Simulation summary

With HSE06, we obtain for La4PdO7 in C2/m (+0.5% uniaxial strain along [001]) a unit-cell parameter a of 13.36 Å, a lattice constant b of 4.042 Å, a c lattice constant of 9.397 Å, a density ρ of 6.951 g/cc, a mean distance to the closest neighbouring atom of 2.231 Å and a min. Pd–1NN distance of 2.021 Å. Experimentally, La4PdO7 (C2/m) has a = 13.469, b = 4.026, c = 9.448 Å (diffraction, on the paper's own axes).